Computed values

Within r2SCAN, NiAs-type MgSe [P63/mmc] is found to have an enthalpy of formation of -1.45 eV atom⁻¹. Measurements on MgSe (Fm-3m) find a formation enthalpy of -293 kJ/mol (powder, tabulated experimental enthalpy).
Within r2SCAN, scandium gallium nitride (ScGaN2) [Pna2_1, #33] is found to have an enthalpy of formation of -1.23 eV atom⁻¹.
Sr2Y4Cu2Fe2O13 [C2/c, #15] was studied in r2SCAN+U, where its enthalpy of formation equals -2.81 eV atom⁻¹.
lithium magnesium tantalum oxide (LiMgTaO3) [Cm, #8] was studied in r2SCAN+rVV10, where its enthalpy of formation equals -2.51 eV atom⁻¹.
Within r2SCAN, MnCo3 intermetallic [Cmcm, #63] is found to have an enthalpy of formation of -0.11 eV atom⁻¹.
chalcopyrite CuAlTe2 was studied in r2SCAN+rVV10, where its enthalpy of formation equals -0.40 eV atom⁻¹.
SrLaZnTl intermetallic [F-43m, #216] was studied in r2SCAN, where its enthalpy of formation equals -0.39 eV atom⁻¹.
Within r2SCAN+U, perovskite FeTiO3 [Pnma] is found to have an enthalpy of formation of -2.53 eV atom⁻¹. In experiments on FeTiO3 (ilmenite, R-3), the formation enthalpy is -1232 kJ/mol (298 K).